Calculated properties

HfSi₂O₆ [C222, #21], [001]–[100] shear strain: +4.5% by HSE06@PBE → calculated band gap 6.60 eV
modified-fluorite ruthenium(IV) oxide by vdW-DF-C09 → density of states within about 0.4 eV of the Fermi level 0.497 states/eV per atom, shear modulus (Hill average) 162.4 GPa, Young's modulus (Hill average) 416.2 GPa, elastic constant C11 507.4 GPa, elastic constant C12 223.2 GPa, elastic constant C44 177.5 GPa; vs experimental value: C44 144 GPa (Brillouin scattering)